formula; space group; case; theory; computed E_gap [eV]; measured
CsLiWO4 (cesium lithium tungstate); I-4; -; r²SCAN0; 7.3; -
InCs4SbCl12; P4/mmm; -; HSE06 hybrid DFT; 2.1; -
Zr2MgBaSe6; P-31m; -; HSE06 hybrid DFT; 1.8; -
wakefieldite (cerium vanadate); -; -; r²SCAN+U; 0.6; band gap = 1.8 eV (powder, diffuse reflectance)
NbAg3O4; P2/c; -; r2SCAN meta-GGA; 1.6; -
half-Heusler CoNbSb; F-43m; -; r2SCAN meta-GGA; 0.0; -
CaSr2AsN; Imma; -; DD-RSH-CAM with spin-orbit coupling; 1.3; -
NbIBr3; P-1; -; HSE06 hybrid DFT; 1.3; -
U5Si3C; P63/mcm; no spin; r2SCAN meta-GGA; 0.0; -
CsClO4·H2O; P21; -; HSE06 hybrid DFT; 7.6; -
ScCrTe6; R-3; -; HSE06 hybrid DFT; 0.8; -
MnTl2Se4; I-42d; -; r2SCAN meta-GGA; 0.5; -
FeF2 (iron(II) fluoride); Fddd; -; r²SCAN+U; 2.8; -
RaF2; P4/nmm; -; r²SCAN0; 9.1; -
VF4 (vanadium tetrafluoride); I41md; -; r²SCAN+U+rVV10; 1.4; -
FeF3 (iron(III) fluoride); R32; -; r2SCAN meta-GGA; 2.8; -
LaSbO3; P21/c; -; HSE06 hybrid DFT; 2.9; -
Zn2FeO3; I-4m2; -; r²SCAN+U; 0.1; -
Y2SiS; R-3m; -; HSE06 hybrid DFT; 0.0; -
MnAs2O4; I-4; -; r²SCAN+U; 3.5; -
Sn2InLi; P42/ncm; -; HSE06 hybrid DFT; 0.0; -
Tl4CsI5; P4/m; -; r²SCAN+rVV10; 2.5; -
RuBiBr; P63/m; -; DFT (PBE); 0.0; -
magnesite (magnesium carbonate); -; -; DD-r²SCANH; 9.7; -